{"compound": "TiMoN₂", "space_group": "P6̄", "method": "DFT-PBEsol", "lattice constant a [Å]": 5.060, "lattice constant c [Å]": 5.530, "density [g/cm³]": 6.982, "mean distance to the nearest neighbour [Å]": 2.007, "shortest distance from N to its first shell of neighbours [Å]": 1.966, "longest distance from N to its first shell of neighbours [Å]": 2.093}
{"compound": "NdMn2Si2", "space_group": "I4/mmm", "experiment": "a = 4.015, c = 10.522 Å (powder X-ray diffraction)", "method": "DFT-PBEsol", "lattice constant a [Å]": 3.873, "lattice constant c [Å]": 10.45, "density [g/cm³]": 6.573, "mean distance to the nearest neighbour [Å]": 2.481}
{"compound": "Mg₂CdFeO₄", "space_group": "P4/mmm", "system": "pressure: 7.5 GPa", "method": "DFT-PBEsol", "lattice constant a [Å]": 3.936, "lattice constant c [Å]": 5.650, "density [g/cm³]": 5.329, "mean distance to the nearest neighbour [Å]": 2.081, "shortest distance from Mg to its first shell of neighbours [Å]": 2.422, "longest distance from Mg to its first shell of neighbours [Å]": 2.423}
{"compound": "spinel CuCrTiS₄", "space_group": "Imma", "system": "biaxial ε∥ = -0.5%, (100) plane", "experiment": "unstrained CuCrTiS4 (spinel, Fd-3m): density 3.93 g/cm³ (X-ray density)", "method": "DFT-r2SCAN", "lattice constant a [Å]": 7.002, "lattice constant b [Å]": 7.056, "lattice constant c [Å]": 9.861, "density [g/cm³]": 3.976, "mean distance to the nearest neighbour [Å]": 2.297, "shortest distance from Cu to its first shell of neighbours [Å]": 2.248}
{"compound": "WMo₂ReSe₈", "space_group": "P6̄m2", "method": "PBE+D3(BJ)", "lattice constant a [Å]": 3.270, "lattice constant c [Å]": 25.36, "density [g/cm³]": 8.443, "mean distance to the nearest neighbour [Å]": 2.527}
{"compound": "SiSn", "space_group": "P6₃mc", "system": "+1% axial strain in the [11̄00] direction", "method": "DFT-PBEsol", "lattice constant a [Å]": 4.254, "lattice constant c [Å]": 6.951, "density [g/cm³]": 4.504, "mean distance to the nearest neighbour [Å]": 2.596, "shortest distance from Sn to its first shell of neighbours [Å]": 2.596, "longest distance from Sn to its first shell of neighbours [Å]": 2.607}
{"compound": "stannite Cu₂ZnGeTe₄", "system": "biaxial ε∥ = +0.8%, (001) plane", "experiment": "unstrained Cu2ZnGeTe4 (I-42m): a = 5.954 Å (reported as stannite, Cu/Zn disorder likely, X-ray diffraction); unstrained Cu2ZnGeTe4 (stannite, I-42m): density 6.067 g/cm³ (300 K, X-ray)", "method": "DFT (LDA)", "lattice constant a [Å]": 5.961, "lattice constant c [Å]": 11.60, "density [g/cm³]": 6.247, "mean distance to the nearest neighbour [Å]": 2.530, "shortest distance from Cu to its first shell of neighbours [Å]": 2.500, "longest distance from Cu to its first shell of neighbours [Å]": 2.500}
{"compound": "rocksalt YS", "space_group": "Fm3̄m", "experiment": "a = 5.466 Å (NaCl type), density 4.95 g/cm³", "method": "DFT-PBE", "lattice constant a [Å]": 5.521, "density [g/cm³]": 4.775, "mean distance to the nearest neighbour [Å]": 2.760}
{"compound": "PtNiS₂", "space_group": "Pmmm", "system": "biaxial ε∥ = -3%, (001) plane", "method": "DFT-PBEsol", "lattice constant a [Å]": 3.153, "lattice constant b [Å]": 3.385, "lattice constant c [Å]": 6.056, "density [g/cm³]": 8.168, "mean distance to the nearest neighbour [Å]": 2.188, "shortest distance from Ni to its first shell of neighbours [Å]": 2.149}
{"compound": "Cd₂SeS", "space_group": "P4̄m2", "system": "biaxial ε∥ = +0.75%, (001) plane", "method": "DFT-PBE", "lattice constant a [Å]": 4.309, "lattice constant c [Å]": 5.986, "density [g/cm³]": 5.017, "mean distance to the nearest neighbour [Å]": 2.603, "shortest distance from Se to its first shell of neighbours [Å]": 2.665, "longest distance from Se to its first shell of neighbours [Å]": 2.665}
{"compound": "Mo₂SSe₂Te", "space_group": "P3m1", "method": "PBE+D3(BJ)", "lattice constant a [Å]": 3.296, "lattice constant c [Å]": 12.82, "density [g/cm³]": 7.014, "mean distance to the nearest neighbour [Å]": 2.522, "shortest distance from Te to its first shell of neighbours [Å]": 2.698, "longest distance from Te to its first shell of neighbours [Å]": 2.698}
{"compound": "EuSmAl₂", "space_group": "Pbcm", "method": "PBE+U", "lattice constant a [Å]": 6.118, "lattice constant b [Å]": 11.87, "lattice constant c [Å]": 5.759}